According to Boltzmann equation in PET-MAD, on a structure that the potential relaxed and DFT didn't, with Mg's mass set to 72.6, monoclinic MgSc$_2$Te$_4$ (C2/m) (temperature: 300, mass of: Mg, mass: 72.6) has an average κ$_L$ at 300 K (MLIP, BTE, one element's mass modified) of 1.56 W/m·K, a largest eigenvalue of the κ$_l$ tensor at 300 K (Peierls–Boltzmann equation, machine-learned force field, mass of one species rescaled) of 2.02 W/m·K, a Boltzmann-transport lattice thermal conductivity κ$_l$ along the poorest-conducting direction at 300 K from a machine-learned force field after mass substitution on one element of 0.97 W/m·K, a lattice thermal conductivity anisotropy ratio κ$_{max}$/κ$_{min}$ at 300 K (BTE, machine-learned potential, one element's mass changed) of 2.08, an average isotopically pure lattice thermal conductivity at 300 K (BTE, machine-learning potential, atomic mass of one element changed) of 1.57 W/m·K and a mean relative phonon linewidth at 300 K (BTE, machine-learning potential, one element's mass changed) of 3.04 %. Measurements on PbSeO4 (P21/c) find a band gap of 4.3 eV (powder, diffuse reflectance). At the HSE level, monoclinic lead selenate shows a calculated E$_{gap}$ of 5.01 eV. At the r²SCAN+rVV10 level, cubic Y$_6$In$_2$O (Fm$\bar{3}$m) shows a shear modulus G of 37 GPa and an elastic modulus (E) of 94 GPa. At the HSE level, monoclinic LaScGe$_2$O$_7$ (P2$_1$/c) shows a calculated E$_{gap}$ of 5.47 eV.